[HSE06] Cu2GeTe2Se in Cmc21: calculated bandgap = 0.42 eV
[r2SCAN+U] 3R-copper gallium oxide: bulk elastic modulus = 172 GPa [measured: bulk modulus 202 GPa (delafossite, powder)]